Simulation summary

Ru4Ti3PtSr4K4O24 (P-43m) by HSE06 → calculated bandgap 1.29 eV
Au17Ag12 (I-43m) by r²SCAN → heat of formation 0.03 eV atom⁻¹
FeCu6O8 (331) surface (Fm-3m) by r²SCAN → specific surface energy 0.96 J/m2
Au2SbI (P4/mmm) by r2SCAN+rVV10 → crystal density 9.32 g/cm³, energy above the convex hull of competing phases 179 meV atom⁻¹, cohesive energy of the solid 2.93 eV atom⁻¹, total DOS at the Fermi energy 0.32 per eV per atom
Mo2VSi2 (P4/mbm) by r²SCAN → atomic volume 14.0 Å³/atom
Pt4CrTi (Pmmm) by PBEsol → atomic volume 14.5 Å³/atom
Ga8Fe4Sc (I4/mmm) by r²SCAN → modulus of rigidity 60 GPa, E-modulus 151 GPa
Cd3NiCr8S16 (P63mc) by r²SCAN → crystal density 4.20 g/cm³, cohesive energy of the solid 3.93 eV atom⁻¹
SnNiCaN2 (P2_1/m) by r²SCAN (remark: the magnetic order is undecided) → net magnetic moment μ 0.07 μB/atom
silver indium diselenide (Pna2_1) by r2SCAN+rVV10 → crystal density 5.72 g/cm³, energy above the convex hull of competing phases -15 meV atom⁻¹, cohesive energy of the solid 3.30 eV atom⁻¹ [lab value: AgInSe2 (I-42d): cohesive energy 3.122 eV per atom (heat of atomization); AgInSe2 (chalcopyrite, I-42d): density 5.81 g/cm³ (X-ray)]
Bi2PdMn2 (C2/m) by r2SCAN+rVV10 → atomic volume 21.2 Å³/atom
LiAsSe2 (Cc) by r2SCAN+rVV10 → heat of formation -0.64 eV atom⁻¹
double perovskite strontium magnesium tungstate (I4/m) by HSE06 → calculated bandgap 4.48 eV [lab value: optical gap 3.6 eV (at room temperature, from the onset of optical absorption)]
Ca2RuH6 (Fm-3m), reaction: release_H2 by the RPA on a reaction (on r2SCAN's orbitals) → RPA H2 release energy 1.87 eV per molecule
MgGeTeO6 (P321) by r2SCAN+U+rVV10 → heat of formation -1.90 eV atom⁻¹
Au2GeMoO6 (P-1) by r2SCAN+rVV10 → calculated bandgap 1.12 eV
Al2Co5Te3 (P-3m1) by r2SCAN+rVV10 → crystal density 7.33 g/cm³, energy above the convex hull of competing phases 50 meV atom⁻¹, cohesive energy of the solid 4.25 eV atom⁻¹, total DOS at the Fermi energy 0.50 per eV per atom
NbK2RbSe4 (I-42m) by HSEsol → atomic volume 32.7 Å³/atom
lead bismuth oxybromide (I4mm) by r2SCAN+rVV10 → crystal density 8.69 g/cm³, cohesive energy of the solid 3.94 eV atom⁻¹
SnCoGe (Cmce) by r²SCAN → crystal density 8.38 g/cm³, energy above the convex hull of competing phases 186 meV atom⁻¹, cohesive energy of the solid 3.84 eV atom⁻¹, total DOS at the Fermi energy 0.40 per eV per atom
Cu5Zr3 (P2_1) by r²SCAN → atomic volume 15.8 Å³/atom
niobium oxide phosphate (C222_1) by r2SCANh → heat of formation -2.46 eV atom⁻¹
SnCrSrAs2 (C2/m) by r²SCAN → net magnetic moment μ 0.00 μB/atom
copper metasilicate (P-1) by r2SCAN+DMFT at 600 K → percentage of magnetic-ion-derived states at the poorer edge of the DMFT gap E_g, reported as 0 if E_g is zero or set by a wide band 55 %